Computed values

- Hg2Zn2SeSTe2 (P3m1), -3% uniaxial strain along [0001]: PBEsol average transverse strain 0.896 %
- GdFeO3-type BaZrS3, -3% biaxial strain in the (010) plane: PBEsol distance from barium to the furthest atom in its first coordination sphere 3.543 Å, strain component in the direction normal to (010) 2.729 %
- LaInO3 (R-3c), +2% uniaxial strain along [0001]: MACE-MPA-0 (machine-learned potential) energy relative to the unstrained structure 2.574 meV/atom, uniaxial normal stress (compression negative) 2.844 GPa
- orthorhombic HfTiV2O8 (Cmm2), +1.2% uniaxial strain along [100]: PBE a-axis length 6.604 Å, lattice parameter b 6.646 Å, unit-cell edge length c 6.007 Å, volumetric mass density 5.747 g cm⁻³, mean distance to the closest neighbouring atom 1.903 Å, distance from vanadium to the closest atom in its first coordination shell 1.809 Å
- orthorhombic Al3B3N5Sb (Amm2): rev-vdW-DF2 ΔEf -0.41 eV per atom
- orthorhombic Ag2CrO4 (Cmcm): PBE (remark: doubtful: it includes the strain energy of another functional's geometry) ΔEf -1.04 eV per atom; vs lab value: Ag2CrO4 (Pnma): formation enthalpy -712 kJ/mol (298 K)
- cubic Sn3SiC4 (P-43m), +2.4% biaxial strain in the (001) plane: PBE ε(0) 14.1
- rhombohedral CsNaClI (R3m): LDA harmonic average of the effective mass of holes over crystal directions 1.014 m_e
- rhombohedral Sr2BiTaO6 (R-3), +3% biaxial strain in the (0001) plane: PBEsol calculated VBM–CBM gap 2.15 eV
- trigonal Mg3Hg3Se2Te4 (P3m1): PBEsol volume per atom 31.5 Å³ per atom
- TiZr2S4Se2, atomically thin sheet: r²SCAN (remark: doubtful) average electron effective mass 0.53 m_e
- hexagonal Y2O3 (P-3m1), +2% biaxial strain in the (10-10) plane: PBEsol (remark: without LO-TO splitting) maximum zone-center phonon frequency (no LO-TO splitting) 508 cm⁻¹; vs lab value: unstrained Y2O3 (Ia-3): highest zone-centre phonon 592 cm⁻¹ (powder, Raman)
- cubic Mo5W3 (Im-3m): PET-OMat-S (machine-learned potential) ΔEf -0.01 eV per atom
- tetragonal CdZnS2 (P-4m2): PBEsol a-axis length 3.932 Å, unit-cell edge length c 5.657 Å, volumetric mass density 4.592 g cm⁻³, mean distance to the closest neighbouring atom 2.382 Å, distance from zinc to the closest atom in its first coordination shell 2.340 Å, distance from zinc to the furthest atom in its first coordination sphere 2.340 Å
- cubic AlSb (F-43m), +2% biaxial strain in the (001) plane: GW (G0W0@PBE) calculated VBM–CBM gap 1.40 eV; vs lab value: unstrained AlSb (sphalerite, F-43m): band gap 1.6 eV (298 K)
- Pt2Se3Te (P3m1), -1.6% biaxial strain in the (0001) plane: rev-vdW-DF2 calculated VBM–CBM gap 0.00 eV
- AuAlGa (F-43m): r²SCAN (remark: without LO-TO splitting) maximum zone-center phonon frequency (no LO-TO splitting) 231 cm⁻¹
- orthorhombic PbSn (F222), +0.5% biaxial strain in the (100) plane: PBEsol density of electronic states g(E) within roughly 0.2 eV on either side of the Fermi level 0.545 states/eV per atom, energy relative to the unstrained structure 0.430 meV/atom, average in-plane stress (tensile positive) 0.526 GPa
- monoclinic In2GaAl3P6 (Cm), -2% uniaxial strain along [010]: PBEsol calculated VBM–CBM gap 1.09 eV
- chalcopyrite ZnSnAs2: PBEsol volumetric mass density 5.525 g cm⁻³, mean distance to the closest neighbouring atom 2.495 Å, a-axis length 5.846 Å, unit-cell edge length c 11.75 Å, mean bond length between the Sn site and its 4 nearest neighbours 2.624 Å; vs lab value: density 5.53 g/cm³ (chalcopyrite, pycnometric), a = 5.851, c = 11.704 Å (chalcopyrite, 298 K)
- orthorhombic Cd4STe3 (Pmm2): PBE0 calculated minimum direct band gap 2.071 eV
- rhombohedral Al2AsSb (R3m), -1% uniaxial strain along [11-20]: optB88-vdW volume per atom 26.7 Å³ per atom
- H2CoO2 (P-3m1), +0.8% biaxial strain in the (0001) plane: r2SCAN+rVV10 spin polarisation in the vicinity of the Fermi level -100 %, maximum spin magnetic moment on a single atom 2.707 μ_B, energy relative to the unstrained structure 0.613 meV/atom, average in-plane stress (tensile positive) 1.401 GPa
- monoclinic ScInN2 (C2/m): WC average electron effective mass 0.17 m_e